Computed values

1. In₃GaN₃Sb [P3m1, no. 156], uniaxial ε_[0001] = +1.5%, ε_⊥ = 0: HSE06 DOS near E_F (about ±0.2 eV) 0.140 states/eV per atom
2. Hf₂ZrTiN₄ [C2/m, no. 12], (100) plane strained biaxially by +3%, remaining dimensions unchanged: PBEsol DOS near E_F (about ±0.2 eV) 0.388 states/eV per atom, strain energy E_s 36.49 meV per atom, mean in-plane stress (negative in compression) 16.88 GPa
3. YCr₂Si₂ [I4/mmm, no. 139], +1% isotropic strain within the (001) plane: PBEsol DOS near E_F (about ±0.2 eV) 0.455 states/eV per atom, largest local magnetic moment (spin contribution) 1.932 Bohr magnetons, strain energy E_s 2.136 meV per atom, mean in-plane stress (negative in compression) 2.193 GPa
4. Hf4InAl [Cmmm], on the lattice of Hf4InSn: PBEsol DOS near E_F (about ±0.2 eV) 0.856 states/eV per atom
5. Hf6Ga2C [P4/mmm], on the lattice of Ti6Ga2C: BEEF-vdW DOS near E_F (about ±0.2 eV) 0.616 states/eV per atom
6. PdNi₂B [Cmcm, no. 63], -0.5% isotropic strain within the (001) plane: PBEsol DOS near E_F (about ±0.2 eV) 0.625 states/eV per atom, strain energy E_s 0.319 meV per atom, mean in-plane stress (negative in compression) -1.136 GPa
7. CrCoFe6 [I4/mmm]: LDA (remark: doubtful) DOS near E_F (about ±0.2 eV) 0.984 states/eV per atom, spin polarization around the Fermi energy -33.60 %, G_H 102.1 GPa, aggregate Young's modulus Y (VRH) 269.7 GPa, largest local magnetic moment (spin contribution) 2.276 Bohr magnetons, magnetocrystalline anisotropy per atom (positive favours an easy axis over an easy plane) -0.003 meV per atom
8. Fe2MnB2 [P4/mbm]: LDA DOS near E_F (about ±0.2 eV) 0.923 states/eV per atom, spin polarization around the Fermi energy -1.69 %, G_H 125.0 GPa, aggregate Young's modulus Y (VRH) 328.0 GPa, elastic stiffness coefficient c11 451.8 GPa, elastic stiffness coefficient c12 269.5 GPa
9. Ni₃Cu₃Sn₂ [Pmmm, no. 47]: PBEsol+SOC DOS near E_F (about ±0.2 eV) 0.539 states/eV per atom
10. MgZrPt₄Ga₂ [Amm2, no. 38]: r²SCAN DOS near E_F (about ±0.2 eV) 0.328 states/eV per atom
11. Pt₇In₃ [C2/m, no. 12], pressure: 5 GPa: r²SCAN DOS near E_F (about ±0.2 eV) 0.509 states/eV per atom
12. platinum [Im3̄m, no. 229]: BEEF-vdW DOS near E_F (about ±0.2 eV) 1.042 states/eV per atom, ⟨v_F⟩ 6.416 10⁵ m/s
13. Pd₅SnTe₂ [I4/mmm, no. 139], (001) plane strained biaxially by +2%, remaining dimensions unchanged: LDA DOS near E_F (about ±0.2 eV) 0.478 states/eV per atom
14. ZrPd2NiSi4 [Pm], +1.5% biaxial strain in the (100) plane: PBEsol DOS near E_F (about ±0.2 eV) 0.378 states/eV per atom, strain energy E_s 3.664 meV per atom, mean in-plane stress (negative in compression) 2.787 GPa
15. Mn₆NiBi₂ [P6̄2m, no. 189]: LDA (remark: doubtful: it relaxed to a cell whose proportions differ from the given one's by over 8%) DOS near E_F (about ±0.2 eV) 0.942 states/eV per atom, spin polarization around the Fermi energy -21.12 %, largest local magnetic moment (spin contribution) 2.992 Bohr magnetons
16. PtNiAg2Al6 [Amm2]: r²SCAN DOS near E_F (about ±0.2 eV) 0.211 states/eV per atom
17. hexagonal iron monogermanide, under uniaxial strain of +2.4% in the [112̄0] direction: PBEsol+SOC DOS near E_F (about ±0.2 eV) 0.858 states/eV per atom, largest local magnetic moment (spin contribution) 1.495 Bohr magnetons, maximum on-site orbital magnetic moment (absolute value) 0.048 Bohr magnetons [measured: unstrained FeGe (B35-type hexagonal kagome (CoSn type), P6/mmm): ordered moment 1.5 μB (single crystal, for Fe, neutron scattering)]
18. AuIn [P21/m]: WC DOS near E_F (about ±0.2 eV) 0.286 states/eV per atom, ⟨v_F⟩ 11.14 10⁵ m/s
19. Ti6O [P-31m], -1% uniaxial strain along [0001]: r²SCAN DOS near E_F (about ±0.2 eV) 0.668 states/eV per atom, strain energy E_s 1.062 meV per atom, uniaxial stress (+ tensile, − compressive) -2.423 GPa
20. Zn₂LaAuTe₄ [P2/m, no. 10], pressure: 2 GPa: vdW-DF2 DOS near E_F (about ±0.2 eV) 0.227 states/eV per atom
21. Y2CoMnCSi2 [Cm], -3% uniaxial strain along [001]: r²SCAN DOS near E_F (about ±0.2 eV) 0.374 states/eV per atom, strain energy E_s 8.598 meV per atom, uniaxial stress (+ tensile, − compressive) -6.115 GPa
22. CsTaCl3 [P63/mmc]: PBEsol+SOC (remark: doubtful: a missing or small moment may come from starting with too little spin, or none) DOS near E_F (about ±0.2 eV) 0.281 states/eV per atom
23. antiperovskite Fe₃CuN: LDA DOS near E_F (about ±0.2 eV) 0.905 states/eV per atom, spin polarization around the Fermi energy -14.24 %, G_H 121.3 GPa, aggregate Young's modulus Y (VRH) 316.3 GPa, elastic stiffness coefficient c11 470.2 GPa, elastic stiffness coefficient c12 168.9 GPa
24. Mg₂Be₂ZnTe₅ [R3m, no. 160], pressure: 0.5 GPa: HSE06 DOS near E_F (about ±0.2 eV) 0.144 states/eV per atom